{"compound": "rhombohedral AlAsGa₄P₄", "space_group": "R3m, #160", "method": "HSE06", "m_e* [m0]": 0.36}
{"compound": "triclinic As₄GeK₃RbSn", "space_group": "P1, #1", "method": "vdW-DF2", "E_form [eV per atom]": -0.45}
{"compound": "monoclinic CuKMgSe₂", "space_group": "P2/c, #13", "system": "at 2 GPa", "method": "PBEsol", "remark": "without LO-TO splitting", "top zone-centre optical mode [1/cm]": 362}
{"compound": "tetragonal RuTaTiW", "space_group": "P4mm, #99", "method": "vdW-DF2", "volume [Å3/atom]": 16.9}
{"compound": "KRbLi2S2", "space_group": "P4mm", "method": "HSE06", "computed VBM–CBM gap [eV]": 3.90}
{"compound": "MgCuF4", "space_group": "P21/c", "method": "HSE06", "harmonic average of the effective mass of holes over crystal directions [m0]": 3.951, "maximum site-projected spin moment [μB]": 0.846}
{"compound": "tetragonal TiW", "space_group": "I4/mmm, #139", "method": "r2SCAN", "DOS near E_F (about ±0.2 eV) [states/eV per atom]": 1.353}
{"compound": "tetragonal MoNZr", "space_group": "P4/nmm, #129", "method": "BLYP", "DOS near E_F (about ±0.2 eV) [states/eV per atom]": 0.443}
{"compound": "Zr3Zn", "space_group": "Pmmm", "method": "WC", "volume [Å3/atom]": 19.9}
{"compound": "tetragonal silver indium disulfide", "method": "HSEsol+SOC", "volume [Å3/atom]": 23.8, "experiment": "volume = 24.16 Å³/atom (diffraction)"}
{"compound": "monoclinic N₂OS₃", "space_group": "Cc, #9", "method": "PBEsol+D3", "remark": "without LO-TO splitting", "top zone-centre optical mode [1/cm]": 1011}
{"compound": "CaB2ZrS3O3", "space_group": "P1", "method": "r2SCAN+D3(BJ)", "m_e* [m0]": 1.71}
{"compound": "trigonal Mg₂N₂Zr", "space_group": "P3̄m1, #164", "system": "ε_[0001] = -3%, uniaxial", "method": "HSE06", "DOS near E_F (about ±0.2 eV) [states/eV per atom]": 0.162, "total energy per atom referenced to zero strain [meV atom⁻¹]": 9.459, "σ (uniaxial, tension positive) [GPa]": -7.494}
{"compound": "monoclinic MgPb₂Se₄Sn", "space_group": "P2/m, #10", "method": "PBEsol", "frequency of the lowest Γ-point optical mode (negative values denote imaginary frequencies) [1/cm]": 38.22}
{"compound": "rhombohedral CaSeTe₃Zn₃", "space_group": "R3m, #160", "method": "r2SCAN", "E_form [eV per atom]": -0.90}
{"compound": "orthorhombic Hf₆MoPd₃W₂", "space_group": "Cmmm, #65", "method": "r2SCAN", "crystal density [g/cm3]": 14.15, "⟨d_NN⟩ [angstrom]": 2.849, "lattice parameter along the a axis [angstrom]": 4.693, "b lattice parameter [angstrom]": 14.09, "cell parameter along the c axis [angstrom]": 6.576, "mean Mo–neighbor distance (8 nearest neighbors) [angstrom]": 2.834}